Calculated properties

HSE06@PBE predicts that barium carbonate (BaCO3) in R3m ([0001] axis strained uniaxially by +4.5%) has a calculated band gap of 6.33 eV. PBEsol gives cubic calcium fluoride ([001] axis strained uniaxially by +1.5%) (remark: without LO-TO splitting) a highest zone-center phonon of 321 cm-1. Measurements on unstrained CaF2 (fluorite, Fm-3m) find a highest zone-centre phonon of 320 cm⁻¹ (Raman spectroscopy). r2SCAN gives Al1 Mo2 Ti1 in P4/mmm a resistivity times mean free path, ρλ (mean over directions) of 11.36 10⁻¹⁶ Ω m², a resistivity times mean free path, ρλ (in the basal plane) of 18.47 10⁻¹⁶ Ω m², a resistivity times mean free path, ρλ (along c) of 6.416 10⁻¹⁶ Ω m², a Poisson's ratio (Hill average) of 0.291, a longitudinal speed of sound in a polycrystal of 6.255 km/s and a transverse speed of sound in a polycrystal of 3.393 km/s. PBEsol gives L12 LaPd3 in Pm-3m (remark: without LO-TO splitting) a highest zone-center phonon of 160 cm-1. r2SCAN gives Ba1 Li5 in P6/mmm (remark: without LO-TO splitting) a highest zone-center phonon of 319 cm-1. PET-OMat-S (machine-learned potential) predicts that TiCuCoAl in P4mm has a shear modulus (Hill average) of 57.90 GPa, a Young's modulus (Hill average) of 152.3 GPa, an elastic constant C11 of 181.0 GPa, an elastic constant C12 of 103.7 GPa, an elastic constant C13 of 120.6 GPa and an elastic constant C33 of 185.3 GPa. PBE gives Nb1 W3 in Pm-3m (keeping the NbIr3 lattice) (remark: doubtful) an elastic constant C11 of 37.25 GPa. PET-MAD-S 1.6 (machine-learned potential) predicts that calcium hexafluoroplumbate (CaPbF6) in Fm-3m has a formation energy of -2.92 eV/atom.